Calculated properties

1. KBO2 (R-3c): B3LYP heat of formation -2.5 eV atom⁻¹; vs lab value: formation enthalpy = -981.6 kJ/mol (298.15 K)
2. rock-salt BaS: LDA heat of formation -2.2 eV atom⁻¹; vs lab value: formation enthalpy = -465 kJ/mol, or -2.41 eV/atom (293 K)
3. LuNiC2 (Amm2): revPBE+D3 heat of formation -0.3 eV atom⁻¹
4. hexagonal As1 Cl1 Hg3 S4 (P63mc, no. 186): rev-vdW-DF2 heat of formation -0.3 eV atom⁻¹
5. TlTaS3 (Pnma): BEEF-vdW heat of formation -0.8 eV atom⁻¹
6. CaWO4 (I41/a): PBEsol heat of formation -2.7 eV atom⁻¹; vs lab value: formation enthalpy = -1645 kJ/mol (298 K, Barin's thermochemical tables)
7. monoclinic ZnWO4: r2SCAN heat of formation -2.1 eV atom⁻¹; vs lab value: formation enthalpy = -293 kcal/mol (298 K)
8. antifluorite K2S: optB88-vdW heat of formation -1.2 eV atom⁻¹; vs lab value: formation enthalpy = -91 kcal/mol, or -1.32 eV/atom (298 K)
9. bixbyite Sc2O3: r2SCAN heat of formation -3.8 eV atom⁻¹; vs lab value: formation enthalpy = -1906.7 kJ/mol (298 K)
10. monoclinic Au1 Se1 (C2/m, no. 12): HSE06 heat of formation -0.1 eV atom⁻¹; vs lab value: formation enthalpy = -8.361 kJ/mol (powder, 298.15 K, EMF of solid-state galvanic cells)
11. post-perovskite CaPtO3: B3LYP heat of formation -1.8 eV atom⁻¹
12. rock-salt HoN: vdW-DF-cx heat of formation -2.0 eV atom⁻¹; vs lab value: formation enthalpy = -356 kJ/mol (rock salt)
13. alunite (KAl3(SO4)2(OH)6): r²SCAN+D3 heat of formation -2.0 eV atom⁻¹; vs lab value: formation enthalpy = -5170 kJ/mol (alunite, 298 K)
14. Be2C (Fm-3m): optB88-vdW heat of formation -0.3 eV atom⁻¹; vs lab value: formation enthalpy = -28 kcal/mol, or -0.405 eV/atom (298 K)
15. columbite NiNb2O6: r²SCAN+U heat of formation -2.6 eV atom⁻¹
16. MnAl2O4 spinel: vdW-DF3-opt2 heat of formation -2.8 eV atom⁻¹; vs lab value: formation enthalpy = -2100.4 kJ/mol (cubic, 298 K)
17. alpha-quartz GeO2 (P3121, no. 152): BLYP heat of formation -1.6 eV atom⁻¹; vs lab value: formation enthalpy = -1.904 eV/atom (hexagonal, 298 K)
18. chalcopyrite AgGaS2 (I-42d, no. 122): r²SCAN-L heat of formation -0.6 eV atom⁻¹; vs lab value: formation enthalpy = -302.8 kJ/mol, or -0.7846 eV/atom (298 K, EMF)
19. Ir2S3 (Pbcn): LAK heat of formation -0.5 eV atom⁻¹; vs lab value: formation enthalpy = -234 kJ/mol
20. ilmenite-type NaBiO3: RPBE heat of formation -1.0 eV atom⁻¹
21. Mn3Sn (P63/mmc): r2SCAN heat of formation 0.0 eV atom⁻¹
22. orthorhombic La2 S5 Zr1 (Pnma, no. 62): r²SCAN+D4 heat of formation -2.3 eV atom⁻¹
23. orthorhombic Ni1 S5 Ta2 (Cmcm, no. 63): MS2 heat of formation -0.9 eV atom⁻¹
24. RhSn2 (I4/mcm): r2SCAN heat of formation -0.4 eV atom⁻¹
25. orthorhombic Ge1 Ir1 (Pnma, no. 62): rev-vdW-DF2 heat of formation -0.3 eV atom⁻¹; vs lab value: formation enthalpy = -66.21 kJ/mol (direct synthesis calorimetry)
26. Cs2SnP2Se6 (P21/c): BLYP heat of formation -0.6 eV atom⁻¹
27. beta-GeTe: revPBE+D3 heat of formation -0.1 eV atom⁻¹; vs lab value: GeTe (R3m): formation enthalpy = -7.8 kcal/mol (298 K)
28. orthorhombic In4 Se3 (Pnnm, no. 58): MS2 heat of formation -0.4 eV atom⁻¹
29. alpha-Na2B4O7 (P-1, no. 2): rVV10 heat of formation -2.5 eV atom⁻¹; vs lab value: formation enthalpy = -786.6 kcal/mol (298 K, crystalline)
30. KPb2Cl5 (P21/c): PBE+D3 (remark: it relaxed far from the starting structure) heat of formation -1.5 eV atom⁻¹
31. monoclinic I1 Sb1 Te1 (C2/m, no. 12): RPBE (remark: it relaxed far from the starting structure) heat of formation -0.2 eV atom⁻¹; vs lab value: formation enthalpy = -55.9 kJ/mol (at 298 K, by electromotive force measurements)
32. hexagonal Pb1 Se2 Ta1 (P-6m2, no. 187): revTPSS heat of formation -0.7 eV atom⁻¹